DFT results

K3PdH5 in P4/mbm, Ba substituting for K (10-fold site), 1 in 12 by GGA-PBEsol => calculated widest gap near the Fermi level 2.491 eV, calculated gap between filled and empty levels 0.000 eV
BiSn3In(001) surface in P21/m, 8.7 Å thick film by HSE12s+SOC => density of states within about 0.2 eV of the Fermi level 0.533 states/eV per atom
Zn3HgTe4(010) surface in Cm, 4.4 Å thick film by HSE => surface energy 0.17 J/m²
SbAs3Te6 in P21/m, point defect Pb_As (site 1 of 3), site fraction 1/12 by optB88-vdW => calculated gap between filled and empty levels 0.000 eV
CuCaSb(11-20) surface in P63/mmc, 6.6 Å thick film by GGA-PBEsol => surface energy 1.02 J/m²
Pb3Co11Si2 in P4/mmm by GGA-PBEsol => density of states within about 0.4 eV of the Fermi level 1.264 states/eV per atom, spin polarisation near the Fermi level -49.71 %, largest spin moment on one atom 1.402 μB, magnetocrystalline anisotropy (positive for an easy axis) 0.157 meV/atom, magnetocrystalline anisotropy per volume (positive for an easy axis) 2.014 MJ/m³, orbital moment of the most magnetic element 0.062 μB
GaInSe2 in Pmm2, isolated sheet, 2L by vdW-DF2 => electron affinity 5.48 eV
LaPdCuGa in R3m, (11-20) surface, 4.3 Å film by HSE => work function 3.70 eV
Ga4Al2AsSb5 in C2 by HSE => formation energy -0.29 eV per atom
LuLiS2 in R-3m, point defect Vac_Li^0, pure-element reservoirs, 28-atom supercell by HSE (remark: doubtful: it includes the strain energy of another functional's geometry) => formation energy 4.07 eV
CaPt2AlSi in P4/nmm, (100) surface, 12.4 Å film by r²SCAN => mean distance to the nearest neighbour 2.556 Å, distance between the film's outermost nuclei 10.56 Å, shortest distance between two atoms 2.346 Å
NiCo2VSi5(11-20) surface in P3m1, 3.8 Å thick film by BEEF-vdW => density of states within about 0.2 eV of the Fermi level 0.674 states/eV per atom
Ni4RhNb in F-43m, point defect Pd_Rh, site fraction 1/4 by PET-OMat-S (machine-learned potential) => substitution energy -0.19 eV
Zn2CaRb2S4 in C2/m, point defect In_Zn, site fraction 1/8 by HSE => calculated widest gap near the Fermi level 1.877 eV, calculated gap between filled and empty levels 0.736 eV, net spin moment of the cell 1 μB, largest spin moment on one atom 0.210 μB
HfAuN in I4/mmm, (100) surface, 7.7 Å film by mBEEF (remark: doubtful: it includes the strain energy of another functional's geometry) => surface energy 1.46 J/m²
Ta2S3 in P6322, Nb substituting for Ta (site 1 of 3), 1 in 24 by r²SCAN+SOC (remark: doubtful: it includes the strain energy of another functional's geometry) => substitution energy -0.27 eV
BiCd2AsO6 in Cmc21, point defect H_i^0, pure-element reservoirs, 40-atom supercell by HSE (remark: doubtful: it includes the strain energy of another functional's geometry) => formation energy 1.43 eV
Ga4Zn7Ag in P-3m1 by r²SCAN+SOC => density of states within about 0.4 eV of the Fermi level 0.257 states/eV per atom
ZrSnS3 in Pnma by HSE => calculated band gap 1.72 eV; vs experimental value: band gap 1.16 eV (powder, optical measurement)
RuSc6Ge2(10-10) surface in P-62m, 6.2 Å thick film by HSE (remark: doubtful: it includes the strain energy of another functional's geometry) => surface energy 1.29 J/m²
Sn3AgPd5(10-10) surface in P63/mcm, 13.7 Å thick film by GGA-PBEsol => work function 4.74 eV
Bi2Mg2Ba(101) surface in I4/mmm, 17.6 Å thick film by revTPSS => ionization energy 4.29 eV
AlTaTi6C4 in P-6m2, point defect Ti_Ta^0, 48-atom simulation cell by r²SCAN => mean outward shift of the defect site's first shell of neighbours -0.002 Å, largest shift of a host atom 0.074 Å
UN in Fm-3m by HISS => density of states within about 0.4 eV of the Fermi level 0.870 states/eV per atom, spin polarisation near the Fermi level 80.40 %, largest spin moment on one atom 2.304 μB; vs experimental value: ordered moment 0.75 μB (NaCl type, for U, 0 K, neutron diffraction)